Simulation summary

Formula  Symmetry  Case  Functional  Remark  Result  measured
zinc-blende boron phosphide  F-43m  -  DFT-PBE  -  vL 11.3 km s⁻¹; transverse elastic wave velocity 7.41 km s⁻¹; Debye temperature 1059 K  Debye temperature 985 K
matlockite-type lanthanum oxychloride  -  on the r2SCAN structure  r2SCAN with independent particles and HSE06's gap, where absorption reaches 1 per μm  -  calculated optical bandgap 6.46 eV  -
rock-salt LiCl  Fm-3m  -  r2SCAN0  without LO-TO splitting  ω_max(Γ) 194 cm⁻¹  LiCl (Fm-3m): highest zone-centre phonon 201 cm⁻¹ (film, far-infrared transmission)
ZnMn2O4 (zinc manganite)  I41/amd  -  DFT-PBEsol  the highest polar mode's  TO(Γ) frequency 599 cm⁻¹  -
orthorhombic tin monoselenide  Pnma  -  DFT (r2SCAN)  -  K0 24 GPa  bulk modulus 31 GPa (isothermal)
NbS2Cl2  C2/m  -  optB88-vdW  -  ΔHf -1.21 eV per atom  -
spodumene (LiAlSi2O6)  -  -  revPBE  -  shear modulus (isotropic average) 70.2 GPa; Young's modulus (isotropic average) 176 GPa; ν_iso 0.255; second-order elastic constant C11 190 GPa; second-order elastic constant C12 71.0 GPa; second-order elastic constant C13 90.2 GPa  shear modulus 72 GPa (spodumene, single crystal, 298 K, isotropic average), Poisson's ratio 0.26 (spodumene, isotropic Voigt-Reuss-Hill average from single-crystal elastic constants); LiAlSi2O6 (keatite type, P41212): Young's modulus 118 GPa (ceramic)
NaLuS2  R-3m  -  r2SCANh  -  cell parameter a 3.886 Å; lattice constant c 19.825 Å  a = 3.885, c = 19.87 Å (α-NaFeO2 type, X-ray diffraction)
FeSi-type OsSi  P213  on the r2SCAN structure  DD-RSH-CAM with spin-orbit coupling  -  calculated Eg^dir 0.58 eV  band gap 0.34 eV (cubic)
bixbyite scandia  -  -  vdW-DF3-opt2  -  V/N 11.9 Å^3/atom  volume 11.92 Å³/atom (diffraction)
delta-MoN  P63mc  -  hybrid DFT (HSE06)  -  cell parameter a 5.692 Å; lattice constant c 5.601 Å  a = 5.725, c = 5.608 Å (hexagonal, superstructure cell with doubled axes)
reedmergnerite (NaSi3BO8)  -  -  DFT-PBEsol  -  ΔHf -2.71 eV per atom  -
rock-salt lanthanum monosulfide  Fm-3m  -  LAK  without LO-TO splitting  ω_max(Γ) 242 cm⁻¹  -
BiTeI  P3m1  -  PBE+D3  the highest of several in any direction  LO phonon frequency at Γ 153 cm⁻¹  -
LaTi2Al20 intermetallic  Fd-3m  -  revPBE  -  vL 7.13 km s⁻¹; transverse elastic wave velocity 4.32 km s⁻¹; Debye temperature 545 K  -
hexagonal yttrium disilicide  -  -  revPBE  -  cell parameter a 4.123 Å; lattice constant c 3.983 Å  a = 3.83, c = 4.14 Å (diffraction)
InPS4  I-4  -  r2SCAN+D3  -  ΔHf -0.50 eV per atom  -
cesium holmium zinc telluride CsHoZnTe3  Cmcm  -  vdW-DF2  -  cell parameter a 4.565 Å; cell length b 17.239 Å; lattice constant c 12.023 Å  a = 4.376, b = 16.721, c = 11.582 Å (153 K, X-ray diffraction, on the paper's own axes)
Fe3Al2Si3O12  Ia-3d  -  r2SCAN+U, at 300 K with vibrations  -  V/N 9.7 Å^3/atom  volume 9.57 Å³/atom (293 K, diffraction)
InSb (indium antimonide)  -  on the r2SCAN+rVV10 structure  hybrid DFT (HSE06)  -  calculated Eg^dir 0.37 eV  band gap 0.17 eV (zincblende, 300 K)
NaB3O5 (sodium triborate)  P21/c  -  DFT (LDA)  -  cell parameter a 8.685 Å; cell length b 11.028 Å; lattice constant c 11.964 Å; β angle 90.12 deg  -
K3GdF6  P21/c  -  vdW-DF3-opt2  -  ΔHf -3.43 eV per atom  -
alpha-quartz-type gallium arsenate  P3121  -  MS2  -  K0 36 GPa  -
InP (indium phosphide)  -  -  PBE+D3  -  highest zone-center phonon frequency with LO-TO splitting 333 cm⁻¹; LO phonon frequency at Γ 333 cm⁻¹  zone-centre LO phonon 345 cm⁻¹ (zincblende)